{"compound": "C1 Ge1 Pb1 Se1", "space_group": "R3m", "method": "rev-vdW-DF2", "electronic DOS in a window of about ±0.2 eV centered on the Fermi energy [states/eV per atom]": 0.363, "average band velocity magnitude at E_F [10⁵ m/s]": 7.745}
{"compound": "bismuth sulphide", "system": "nanosheet", "method": "HSE06@PBE", "electron affinity χ [eV]": 5.17}
{"compound": "Cs2Co2P2O7", "space_group": "Imm2", "method": "r2SCAN meta-GGA", "highest spin magnetic moment among all atomic sites [μB]": 2.570}
{"compound": "vacancy-ordered double perovskite Cs2PbCl6", "space_group": "Fm-3m", "system": "at 1.5 GPa", "method": "DFT (PBE)", "remark": "without LO-TO splitting", "top zone-centre optical mode [cm^-1]": 259}
{"compound": "Si5C4Ge", "space_group": "P3m1", "system": "at 12 GPa", "method": "DFT-LDA", "remark": "doubtful: the cell's symmetry or starting geometry may have kept it from a lower structure", "electronic DOS in a window of about ±0.2 eV centered on the Fermi energy [states/eV per atom]": 0.171}
{"compound": "Ge1 Si1", "space_group": "P-6m2", "method": "DFT (PBE)", "cell volume per atom [Å³ per atom]": 22.0}
{"compound": "cadmium gallium sulfide", "space_group": "Fd-3m", "method": "DFT (PBEsol)", "remark": "without LO-TO splitting", "top zone-centre optical mode [cm^-1]": 391, "measured": "CdGa2S4 (I-4): highest zone-centre phonon = 367 cm⁻¹ (infrared reflectivity)"}
{"compound": "Al2 Bi1 O6 Sc1", "space_group": "R3", "method": "mBJ", "calculated lowest direct bandgap [eV]": 4.000}
{"compound": "Co2 Ir1 Rh1", "space_group": "Cm", "system": "+1% [010] uniaxial strain", "method": "DFT (PBEsol)", "cell volume per atom [Å³ per atom]": 12.2}
{"compound": "Hf1 Re2", "space_group": "P6₃/mmc", "method": "AM05", "electronic DOS in a window of about ±0.4 eV centered on the Fermi energy [states/eV per atom]": 0.861}
{"compound": "Ga6 N1 P3 Sb2", "space_group": "P3m1", "method": "DFT (PBE)", "cell volume per atom [Å³ per atom]": 22.2}
{"compound": "Ge1 Ni2 Si1", "space_group": "P2₁", "method": "r2SCAN meta-GGA", "formation energy from the elements [eV atom⁻¹]": -0.20}